Tl2SeCl4 [P4/mmm] by HSEsol, of the electrons alone, at long wavelengths -> linear birefringence 0.177, index of refraction 1.963
Zn2Ge3O8 [P4332] by r2SCAN -> high-frequency dielectric constant ε_∞ 3.69, lowest optical phonon frequency at Γ 113 cm⁻¹, highest zone-centre vibrational frequency including the LO shift 778 cm⁻¹
Ir4Fe5 [I4/mmm] by r²SCAN+DMFT at 600 K with a fixed double counting, paramagnetic, with an assumed rate for phonons -> ρ(T = 600 K) calculated within DMFT 34 micro-ohm cm
chalcopyrite CuBS2 by r2SCAN -> calculated band gap 1.95 eV; vs experiment: band gap = 3.61 eV (powder, UV-Vis diffuse reflectance)
TiGa4O8 [C2/m], temperature: 300 by Boltzmann equation in PET-MAD, on a structure that the potential relaxed and DFT didn't -> MLIP-BTE ⟨κ_lat⟩ at 300 K 7.37 W/m-K, lattice contribution to the thermal conductivity at 300 K, maximum over all directions (Boltzmann transport, machine-learnt potential) 13.52 W/m-K, κ_L along the lowest-κ direction at 300 K (MLIP, BTE) 3.67 W/m-K, highest-to-lowest directional ratio of lattice thermal conductivity κ_l at 300 K obtained by solving the BTE with a machine learning potential (MLP) 3.69, average isotopically pure lattice thermal conductivity at 300 K (BTE, machine-learning potential) 7.42 W/m-K, mean ratio of phonon linewidth to phonon frequency at 300 K from the Boltzmann equation with MLIP force constants 4.23 %
HgNa2GeTe4(101) surface [I-4] by r2SCAN -> specific surface energy 0.18 J/m^2
MgSb4Se7 [C2/m] by HSE06 -> calculated minimum direct band gap 0.73 eV
ScNbGaC [P63mc] by r2SCAN -> magnetic moment 0.00 Bohr magnetons per atom
Ga3Zr4Ge(111) surface [Pmm2] by r2SCAN -> specific surface energy 1.66 J/m^2
ZnSm5 [Cmcm] by r2SCAN -> bulk modulus B 37 GPa
Bi2BaO5 [Cmcm] by r2SCAN -> calculated density 7.46 g cm⁻³, formation energy ΔE_cp relative to the most competing phases 79 meV atom⁻¹, E_coh per atom 4.19 eV/atom, density of states at the Fermi energy 0.06 per eV per atom
AlGa3N4 [Pm] by ensemble Monte Carlo (on r²SCAN's valleys corrected by HSE06) -> average electron transit velocity for the first 50 nm traveled in a 300 kV/cm field 3.22 10⁷ cm/s, electron drift velocity at 300 kV/cm 2.81 10⁷ cm/s
Sc4TlS3(10-12) surface [P63/mmc] by r2SCAN -> work function φ 3.43 eV
CdAg2SiTeSe3 [Cm] by r2SCAN -> r2SCAN high-frequency relative permittivity 7.73
pyrochlore lanthanum hafnium oxide by PBEsol -> magnetic moment 0.00 Bohr magnetons per atom
TlPd6Mn(001) surface [I4mm] by r2SCAN -> specific surface energy 1.20 J/m^2
In4Co2Sc5 [Pbam] by r2SCAN -> atomic volume 19.7 Å^3/atom
NbNaO2 [P63/mmc] by r2SCAN -> rigidity modulus 112 GPa, modulus of elasticity 273 GPa
Lu4In2O9 [P-3c1], gap: G0W0 by the Bethe-Salpeter equation (on r²SCAN's bands) -> BSE binding energy of the lowest singlet exciton 0.271 eV, energy of the first bright exciton relative to the lowest singlet exciton 15 meV, energy spacing from the lowest singlet exciton (S_1) to the first nondark one 0.000 meV, total oscillator strength f_tot of the first bright exciton 0.232 per nm³, oscillator strength of the first bright exciton along its strongest polarization direction 0.7 per nm³, ΔE_ST 25.9 meV
SrFeTeO6 [C2], (111) surface by r2SCAN -> specific surface energy 0.86 J/m^2
NdScCl3 [C2/m] by r²SCAN+rVV10 -> atomic volume 25.6 Å^3/atom
Y3Cu5 [Cmcm] by r2SCAN -> rigidity modulus 18 GPa, modulus of elasticity 50 GPa
Ga2MgGeN4 [I-42m] by G₀W₀@r²SCAN -> calculated E_g,dir − E_g (G0W0, no excitonic effects) 0.00 eV
IrFe5 [Cmmm] by PBEsol -> average transport spin polarization P (phonon scattering only) 20 %, largest phonon-limited transport spin polarisation along any direction 25 %, unsigned mean current spin polarisation with phonon scattering alone 20 %, ρ_ph(300 K) along the most conductive axis 10.56 micro-ohm cm
ScAlCO [R-3m], temperature: 300, grain: 20 by r2SCAN -> lattice contribution to the thermal conductivity at 300 K, maximized over direction (Boltzmann equation, r2SCAN functional) 17.52 W/m-K, Tr(κ_L)/3 of the isotopically pure material at 300 K (BTE, r2SCAN functional) 17.39 W/m-K, four-phonon contribution to the total scattering rate of heat-carrying phonons at 300 K (BTE, r2SCAN) 4.3 %, phonon MFP at 50% of cumulative κ_L at 300 K from the Boltzmann transport equation with r2SCAN 65.2 nm, a-axis lattice thermal conductivity at 300 K (r2SCAN, phonon BTE) 17.52 W/m-K, lattice thermal conductivity along the b axis at 300 K (BTE, r2SCAN) 17.52 W/m-K
Ag3SbS4 [Pmn21] by HSE06, with r²SCAN's spin-orbit correction -> calculated photodiode E_g 1.18 eV
La2Ca3Sb3O14 [C2/m] by Meep, on r²SCAN -> dense-line contrast of the mask 99.5 %, mask ΔBF between two pitches 16.2 nm
GaInN2 [Pmc21] by r2SCAN -> rigidity modulus 78 GPa, modulus of elasticity 202 GPa
VMg4O5 [C2/m], temperature: 300 by HSE06 (remark: without scattering by spins) -> lattice thermal conductivity (LTC) along the highest-LTC direction, HSE06-BTE, 300 K 33.54 W/m-K, average lattice thermal conductivity without isotope scattering at 300 K from the Boltzmann transport equation using HSE06 28.53 W/m-K, κ_lat (a axis, 300 K, HSE06 BTE) 26.26 W/m-K, lattice thermal conductivity along the b axis at 300 K from the Boltzmann transport equation with HSE06 33.54 W/m-K, κ_L along c at 300 K (HSE06, phonon BTE) 24.51 W/m-K
ScPO4 [Cmcm] by r²SCAN+U -> atomic volume 11.8 Å^3/atom; vs experiment: ScPO4 (I41/amd): volume = 10.50 Å³/atom (diffraction)
VNb2Mg2O8 [C2/c] by r²SCAN+U -> lowest optical phonon frequency at Γ 104 cm⁻¹
Zn9Cu7 [Pm-3m] by r2SCAN -> magnetic moment 0.00 Bohr magnetons per atom